PBEsol gives ScHfSb in P4/nmm, no. 129 a basal-plane resistivity due to electron-phonon scattering at 300 K of 29.40 μΩ cm, a phonon-induced electrical resistivity in the c direction at 300 K of 106.6 μΩ cm, an electron-phonon interaction constant lambda of 0.393 and an electron mean free path λ (300 K) of 4.193 nm.
r2SCAN predicts that CaCdSi in P4/nmm, no. 129 has a (ρλ)_c of 99.32 10⁻¹⁶ Ω m².
optB88-vdW predicts that Ga2BiSbS4 in P2, no. 3 (remark: doubtful: it includes the strain energy of another functional's geometry) has a formation energy referenced to the P2/c phases of GaBiS2 and GaSbS2 of -0.819 meV per atom.
rMS-RPBEl gives Ba3Sc2ZrO9 in P-3m1, no. 164 ((11-20) in-plane biaxial strain of +4.5%, no out-of-plane cell relaxation) an average DOS within approximately ±0.4 eV of the Fermi level of 0.819 states/eV per atom.
PBEsol gives FeB in P-6m2, no. 187 (+2.25% biaxial strain parallel to (11-20)) (remark: without LO-TO splitting) a highest optical phonon frequency at Γ of 616 cm^-1.
revTPSS gives Ca3Hf2O7 in I4/mmm (remark: doubtful: it includes the strain energy of another functional's geometry) a formation energy from the elements of -3.22 eV atom⁻¹.
When unstrained TaSe2 (P63/mmc) is measured, the volume is 21.67 Å³/atom (diffraction). r2SCAN+rVV10 predicts that 1T-TaSe2 in P-3m1 (-2% uniaxial strain along [1-100]) has a volume per atom of 21.8 Å^3/atom.
SCAN predicts that Cu2Ge in Fm-3m, no. 225 has a formation energy from the elements of 0.09 eV atom⁻¹.
r2SCAN predicts that Ti3Ru3GeSi2 in P-62m has a volume per atom of 14.5 Å^3/atom.
LDA predicts that Rh2As2SeS in P21, no. 4 (remark: doubtful: it includes the strain energy of another functional's geometry) has a formation energy referenced to the P213 phases of RhAsS and RhAsSe of 12.43 meV per atom.
HSE06 predicts that GeSb2STe3 in R3m, no. 160 has a calculated VBM–CBM gap of 0.37 eV.
PET-OMAD-S (machine-learned potential) predicts that ZrAg2In in F-43m, no. 216 has a volume per atom of 18.9 Å^3/atom.
r2SCAN gives FeNi2Te4 in C2/m, no. 12 (+2% biaxial strain parallel to (001)) (remark: without LO-TO splitting) a highest optical phonon frequency at Γ of 201 cm^-1.
Measurements on HfGe (Pnma) find a band gap of 0 eV (metallic, no gap). HSE06 predicts that HfGe in P21/m, no. 11 has a calculated VBM–CBM gap of 0.00 eV.
Measurements on Sc2O3 (Ia-3) find a band gap of 6.3 eV. DD-r2SCANH+SOC gives Sc2O3 in R-3, no. 148 a calculated minimum direct band gap of 6.987 eV.
HSEsol gives Nb4ZnAlN2 in P-6m2, no. 187 a volume per atom of 13.8 Å^3/atom.
MACE-MPA-0 (machine-learned potential) gives YPd in Cmcm, no. 63 (under uniaxial strain of +1.2% in the [010] direction) a ΔE vs. the undeformed cell of 0.729 meV per atom and a uniaxial stress (+ tensile, − compressive) of 0.848 GPa.
HSE06 gives MnFeAl2 in Fm-3m, no. 225 a frequency of the lowest Γ-point optical mode (negative values denote imaginary frequencies) of 147.4 cm^-1.
In experiments on MgV2O6 (C2/m), a = 9.28, b = 3.501, c = 6.731 Å (powder, X-ray diffraction, on the paper's own axes). HSE06 gives MgV2O6 in C2/m, no. 12 a lattice constant a of 9.934 Å, a b-axis length of 3.495 Å, a lattice parameter c of 6.937 Å, a calculated density of 3.098 g/cm³, an average nearest-neighbor distance ⟨d_NN⟩ of 1.722 Å and an interaxial angle β in the conventional cell of 98.56 °.
r2SCAN+D3(BJ) gives BaPtTeO6 in P312, no. 149 a volume per atom of 15.3 Å^3/atom.
r2SCAN predicts that RbTlPdF3Br in Pm, no. 6 ((001) in-plane biaxial strain of +2%, no out-of-plane cell relaxation) has an average nearest-neighbor distance ⟨d_NN⟩ of 2.296 Å, a distance from rubidium to the closest atom in its first coordination shell of 2.845 Å and a longest Rb–X distance (X = first-shell neighbor) of 2.950 Å.
r2SCAN predicts that TaZrMo2P4 in Pmm2, no. 25 (using the TaNbMo2P4 cell parameters) has an average DOS within approximately ±0.2 eV of the Fermi level of 0.323 states/eV per atom.
PBEsol+D3(BJ) gives Sb2Se2Te in R-3m, no. 166 a frequency of the lowest Γ-point optical mode (negative values denote imaginary frequencies) of 62.78 cm^-1.
r2SCAN gives Mg5S4Te in I-4m2, no. 119 (-2% biaxial strain parallel to (001)) (remark: without LO-TO splitting) a highest optical phonon frequency at Γ of 405 cm^-1.